DFT results

| Compound | Space group | System | Theory | Remark | Result | expt. |
|---|---|---|---|---|---|---|
| RuPd2NiGe2 | P-4m2 | (001)-oriented surface, 19.5 Å thick film | r2SCAN | doubtful: it includes the strain energy of another functional's geometry | surface energy 1.32 J/m2 | - |
| WTi3O8 | Cmmm | substitutional bismuth on the titanium site (BiTi) (site 1 of 2), substitution level 1/6 | r2SCAN | doubtful: it includes the strain energy of another functional's geometry | substitution energy 6.09 eV | - |
| CsCl-type CoFe | - | (110)-oriented surface, 10.0 Å thick film | r2SCAN | - | density of states within about 0.2 eV of the Fermi level 0.415 states/eV per atom; spin polarisation near the Fermi level -33.33 %; largest spin moment on one atom 3.132 μB | - |
| HfZrN | Pmn21 | Nb substituting for Zr, 1 in 8 | r2SCAN+SOC | doubtful: it includes the strain energy of another functional's geometry | substitution energy 0.54 eV | - |
| MgNiO2 | C2/m | neutral hydrogen interstitial (H_i), 24 atoms per supercell | vdW-DF2 | doubtful: the moment doesn't fit the electron count, so bands are partly filled on this k-mesh | calculated gap between filled and empty levels 0.000 eV | - |
| SnGeO4 | Pc | - | r2SCAN+D3(BJ)-ATM | - | mean electron effective mass 0.43 m_e | - |
| Pd | Fm-3m | (111)-oriented surface, 8.9 Å thick film | PW91 | - | work function 5.32 eV | work function = 5.55 eV ((111) face) |
| ZrTiC2 | R-3m | (11-20) surface, 9.6 Å film | PBE | - | surface energy 3.20 J/m2 | - |
| Sn3Si | P-4m2 | - | SevenNet-l3i5 (machine-learned potential) | - | volume 31.5 Å³/atom | - |
| Na2CdCl4 | Pbam | (010)-oriented surface, 11.8 Å thick film | HSE06@PBE | - | ionization energy 8.01 eV | - |
| Nb3WTe6S2 | - | sheet | SevenNet-0 (machine-learned potential) | - | energy of mixing from W2Te3S and Nb2Te3S as such sheets -4.549 meV/atom | - |
| B2 NiAl | Pm-3m | (110) surface, 14.3 Å film | PBE | - | mean distance to the nearest neighbour 2.478 Å; distance between the film's outermost nuclei 12.45 Å; shortest distance between two atoms 2.422 Å | - |